Computed values

crystal & symmetry & system & experiment & theory & remark & theoretical band-gap energy [eV] \\
\hline
Pb3O4 (lead(II,IV) oxide) & #14 & - & Pb3O4 (P42/mbc): band gap = 2.1 eV (powder, optical) & HSE12s & - & 2.75 \\
rock-salt sodium fluoride & #225 & - & band gap = 11.6 eV (NaCl structure) & HSE06@PBE & - & 8.51 \\
Cd3HgZn4Se8 & R3m & - & - & hybrid DFT (HSE06) & - & 1.16 \\
ZnTiO3 (zinc metatitanate) & #140 & - & ZnTiO3 (R-3): band gap = 3.1 eV & hybrid DFT (HSE06) & - & 3.14 \\
Co2IrAl4 & R-3m & - & - & WC & - & 0.00 \\
Li3AcSb2 & #164 & - & - & hybrid DFT (HSE06) & - & 0.62 \\
ZnTe (zinc telluride) & #136 & strained +1.5% in shear between [110] and [001] & unstrained ZnTe (cubic, F-43m): band gap = 2.26 eV (300 K) & hybrid DFT (HSE06) & - & 2.23 \\
Nb4Mn3Fe & #47 & (010) biaxial strain, ε = +1.6% & - & TM & - & 0.00 \\
ordered La4AsSbSe0.5S1.5 & #12 & - & - & hybrid DFT (HSE06) & - & 0.00 \\
Fe5Zn & Cmmm & - & - & HISS & doubtful: it relaxed to a cell whose proportions differ from the given one's by over 8% & 0.00 \\
ScPb2TaO6 & P4/mcc & - & - & hybrid DFT (HSE06) & - & 3.17 \\
BeCdSiO4 & #82 & at the lattice parameters of BeCdGeO4 & - & DFT (r2SCAN) & - & 3.25 \\
ZrNbGaC & #164 & P3m1 ordering, 0% unlike pairs & - & hybrid DFT (HSE06) & - & 0.00 \\
RbCdCl2Br & #123 & +2% [001] uniaxial strain & - & EV93 & - & 2.06 \\
stannite-type Cu2ZnSiTe4 & - & -3% [110] uniaxial strain & unstrained Cu2ZnSiTe4 (tetragonal, I-42m): band gap = 1.47 eV & optB88-vdW & - & 0.19 \\
CaLa3Se4 & #65 & - & - & HSE06+SOC & - & 0.00 \\
Mg2Pb3Se3S2 & #44 & -1.5% [100] uniaxial strain & - & hybrid DFT (HSE06) & - & 1.04 \\
NbGe2 & I4/mmm & +1.5% biaxial strain in the (001) plane & unstrained NbGe2 (CrSi2 type, P6222): band gap = 0 eV (metallic, no gap) & r2SCAN+D3(BJ)-ATM+SOC & - & 0.00 \\
La3RuSn & #221 & under an applied pressure of 2 GPa & - & LDA+SOC & - & 0.00 \\
Ti6CoPt & #139 & (001) biaxial strain, ε = -1% & - & hybrid DFT (HSE06) & - & 0.00 \\
CrHfF6 & #139 & moments aligned ferromagnetically & - & LDA+U & - & 3.38 \\
TiRe3S4Se4 & #156 & - & - & optB88-vdW & - & 0.00 \\
C4Cl6 & #12 & - & - & HSE06+D3 & - & 5.84 \\
Na2SnCl4I2 & #139 & - & - & GW (G0W0 from r2SCAN) & - & 4.01 \\